DFT results

Hf2Se4IBr3 (P1, No. 1); r2SCAN+D3(BJ); hole conductivity effective mass (directional harmonic mean) 1.844 m0; highest Γ-point phonon frequency of the simulation cell 317.6 1/cm; energy relative to the composition-weighted average of HfSe2I2 and HfSe2Br2 in their C2/m forms 6.352 meV/atom
Zn3Sn2SiP6 (C2, No. 5); vdW-DF-C09; hole conductivity effective mass (directional harmonic mean) 0.204 m0
Co2Ni3Ag (P4/mmm, No. 123), biaxially strained by +1.5% in the (001) plane, cell otherwise fixed; DFT (r2SCAN); mean nearest-neighbor separation 2.471 angstrom; minimum distance from Ni to its nearest neighbors 2.429 angstrom; longest Ni bond length in the first coordination shell 2.775 angstrom
MoVS3Te (P3m1, No. 156); r2SCAN+D3(BJ); ΔEf -0.87 eV per atom
Ba5Au2O8 (I4/mmm); DFT (r2SCAN); effective mass of electrons 0.57 m0
Li4IClBr2 (I-4, No. 82); DFT-PBEsol; effective mass of electrons 0.44 m0
CsAlC2O6 (R-3, No. 148); DFT-PBEsol (remark: doubtful); effective mass of electrons 1.53 m0
AlSiCN (P3m1), -2.4% uniaxial strain along [11-20]; hybrid DFT (HSE06); theoretical VBM–CBM gap 4.23 eV
Mg2LiCuV2O8 (Amm2, No. 38); r2SCAN+D3(BJ)-ATM; ΔEf -2.52 eV per atom
MgZnO2 (P4/mmm, No. 123); PBEsol on HSE06 bands + SOC (remark: doubtful); electron mobility averaged over all directions at 300 K 320.9 cm² V⁻¹ s⁻¹; ab-plane electron mobility μe at T = 300 K 321.7 cm² V⁻¹ s⁻¹; mobility of electrons parallel to the c axis at T = 300 K 319.3 cm² V⁻¹ s⁻¹
Sc2TeS (P63/mmc, No. 194); DFT (r2SCAN); ΔEf -1.79 eV per atom
YSc2In3 (P4/mmm, No. 123); HISS; density of states N(E) averaged over approximately EF ± 0.2 eV 0.474 states/eV per atom
Ba2H2O2ClBr (P3m1); DFT-PBEsol (remark: without LO-TO splitting); highest-frequency Γ mode without LO–TO splitting 3635 1/cm
SrPtGe3 (Fmm2, No. 42); DFT-PBEsol; density of states N(E) averaged over approximately EF ± 0.4 eV 0.315 states/eV per atom; highest Γ-point phonon frequency of the simulation cell 246.3 1/cm
ZrAg2 (I4/mmm); rVV10; ΔEf -0.06 eV per atom
In4Cu4BiSb3 (P-43m, No. 215); hybrid DFT (HSE06); lowest ω_opt(Γ) (< 0 if imaginary) 51.50 1/cm
Pd4Pt2Ge3 (Amm2); HISS; density of states N(E) averaged over approximately EF ± 0.4 eV 0.158 states/eV per atom
MgGeP2 (I-42d); DFT (r2SCAN); volume 22.0 Å³/atom
MgAg2GeS4 (I-42m, No. 121); evGW@r2SCAN; theoretical smallest valence-to-conduction band gap at the same k-point 2.509 eV
Ga2Al2AsSb3 (P3m1, No. 156); hybrid DFT (HSE06); modulus of rigidity (Hill average) 34.52 GPa; Young's modulus (Voigt–Reuss–Hill average) 86.30 GPa; second-order elastic constant C11 106.3 GPa; second-order elastic constant C12 36.04 GPa; second-order elastic constant C13 26.32 GPa; second-order elastic constant C33 128.6 GPa
EuB2 (I4/mmm, No. 139); hybrid DFT (HSE06) (remark: not the ground state); theoretical VBM–CBM gap 0.00 eV
Pt7Ni (Fm-3m, No. 225); MEAM (force field) (remark: without LO-TO splitting); highest-frequency Γ mode without LO–TO splitting 204 1/cm
NaAlSiSe4 (I-4), on the lattice of AgAlSiSe4; hybrid DFT (HSE06); lowest ω_opt(Γ) (< 0 if imaginary) 58.86 1/cm
Cd3HgMn2Te6 (P3m1, No. 156); WC (remark: not the ground state); maximum spin magnetic moment on a single atom 4.157 Bohr magnetons
Au2HgSiTe4 (I-42m, No. 121); r2SCAN+SOC; volume 30.7 Å³/atom
WCo (Pmma, No. 51), +0.75% equibiaxial strain in (001); hybrid DFT (HSE06); density of states N(E) averaged over approximately EF ± 0.2 eV 0.631 states/eV per atom; average vF 5.059 10⁵ m/s; energy relative to the unstrained structure 2.948 meV/atom; mean in-plane stress σ∥ (positive = tensile) 4.639 GPa
La2AgCu (P4/mmm, No. 123); DFT (r2SCAN); lattice parameter a 3.727 angstrom; lattice parameter c 7.453 angstrom; volumetric mass density 7.207 g/cm³; mean nearest-neighbor separation 3.190 angstrom
FrOsF6 (R-3, No. 148); DFT-PBEsol (remark: doubtful); effective mass of electrons 5.65 m0
Fe2CoGe (P4/mmm), +1% biaxial strain in the (100) plane; DFT-PBEsol; magnetization M 1.27 μB per atom [observed: unstrained Fe2CoGe (F-43m): saturation moment per atom 1.35 μB (polycrystal, 5 K, SQUID magnetometry at 5 T)]
barium silicide (P6/mmm, No. 191), uniaxial strain ε = +1% along [11-20]; DFT (r2SCAN); lowest ω_opt(Γ) (< 0 if imaginary) -86.95 1/cm
MgLaAg2 (R-3m); DFT-PBEsol; ΔEf -0.27 eV per atom
HfTaNb (I4mm); PET-OMat-S (machine-learned potential); volume 19.7 Å³/atom